DFT (LDA) run on zinc-blende GaN [F-43m], at 12 GPa finished: average volume per atom = 11.0 A^3/atom; vs experimental value: GaN (P63mc) at ambient pressure: volume 11.52 Å³/atom (diffraction)
DFT (r2SCAN) run on CaMgPd6 [P4/mmm] finished: average volume per atom = 16.1 A^3/atom
hybrid DFT (HSE06) run on In6P3Sb2As [C2/m] finished: average volume per atom = 23.4 A^3/atom
rVV10 run on GeBiTe2Se [C2] finished: average volume per atom = 33.1 A^3/atom